{"compound": "CoCu3", "space_group": "Cmmm", "system": "+3% biaxial strain in the (001) plane", "method": "AM05", "net magnetic moment [μB per atom]": 0.37}
{"compound": "Bi2RuAlO6", "space_group": "P4/mmm", "method": "revTPSS", "net magnetic moment [μB per atom]": 0.11}
{"compound": "cubic K4Cu3NiF12", "space_group": "Im-3m, No. 229", "method": "r²SCAN", "net magnetic moment [μB per atom]": 0.05}
{"compound": "rhombohedral Y2FeAl3", "space_group": "R-3m, No. 166", "method": "DFT-LDA", "net magnetic moment [μB per atom]": 0.31}
{"compound": "orthorhombic MgFeO2", "space_group": "Pmmm, No. 47", "system": "(001) in-plane biaxial strain of +1%", "method": "GGA-PBE", "net magnetic moment [μB per atom]": 0.00}
{"compound": "monoclinic Co2Pt2PdNi", "space_group": "C2/m, No. 12", "method": "DFT-LDA", "net magnetic moment [μB per atom]": 0.90}
{"compound": "tetragonal InNiO3", "space_group": "P4mm, No. 99", "method": "GGA-PBE", "remark": "not the ground state", "net magnetic moment [μB per atom]": 0.13}
{"compound": "tetragonal BaCaV2O6", "space_group": "P4/mmm, No. 123", "system": "fixed SrCaV2O6 cell", "method": "GGA-PBEsol", "remark": "doubtful", "net magnetic moment [μB per atom]": 0.07}
{"compound": "MnFeBr4", "system": "sheet, +1% in-plane uniaxial strain perpendicular to the shortest lattice vector", "method": "RPBE", "net magnetic moment [μB per atom]": 1.50}
{"compound": "CaCoGeO4", "space_group": "Pnma", "method": "PBE+U", "net magnetic moment [μB per atom]": 0.43}
{"compound": "tetragonal Au2MnSnS4", "space_group": "I-42m, No. 121", "method": "GGA-PBE", "net magnetic moment [μB per atom]": 0.58}
{"compound": "monoclinic Mn3Fe4Co", "space_group": "C2/m, No. 12", "system": "under uniaxial strain of +2% in the [100] direction", "method": "GGA-PBE", "net magnetic moment [μB per atom]": 1.69}
{"compound": "tetragonal K5Fe3O6", "space_group": "I-42d, No. 122", "method": "r²SCAN", "net magnetic moment [μB per atom]": 0.21}
{"compound": "Ba2FeMoO6", "space_group": "I4/mmm", "method": "HSEsol", "net magnetic moment [μB per atom]": 0.40, "observed": "Ba2FeMoO6 (Fm-3m): saturation moment per atom = 0.36 μB (powder, SQUID magnetometry)"}
{"compound": "rhombohedral HgV3O7", "space_group": "R-3, No. 148", "method": "r²SCAN", "net magnetic moment [μB per atom]": 0.00}
{"compound": "cubic Ba2NiReO6", "space_group": "Fm-3m, No. 225", "method": "PBE+U", "net magnetic moment [μB per atom]": 0.30, "observed": "saturation moment per atom = 0.1 μB"}
{"compound": "trigonal RuRhCo2", "space_group": "P3m1, No. 156", "method": "DFT-LDA", "net magnetic moment [μB per atom]": 0.67}
{"compound": "Rh6AgNi", "space_group": "P-6m2", "method": "GGA-PBEsol", "net magnetic moment [μB per atom]": 0.46}
{"compound": "CrVS4", "space_group": "P2/m", "method": "GGA-PBE", "net magnetic moment [μB per atom]": 0.30}
{"compound": "hexagonal Ta3FeS6", "space_group": "P6322, No. 182", "method": "GGA-PBE", "net magnetic moment [μB per atom]": 0.04}
{"compound": "MnFe2Co2", "space_group": "Fmmm", "system": "-1% biaxial strain in the (001) plane", "method": "GGA-PBE", "net magnetic moment [μB per atom]": 1.77}
{"compound": "rhombohedral Cr2Sb3Nb3O14", "space_group": "R-3m, No. 166", "method": "PBE+U", "net magnetic moment [μB per atom]": 0.27}
{"compound": "Nb2TiVSe8", "space_group": "C2/m", "method": "HSEsol", "net magnetic moment [μB per atom]": 0.21}
{"compound": "tetragonal Li2FeTe2", "space_group": "P-4m2, No. 115", "method": "HSEsol", "remark": "not the ground state", "net magnetic moment [μB per atom]": 0.80}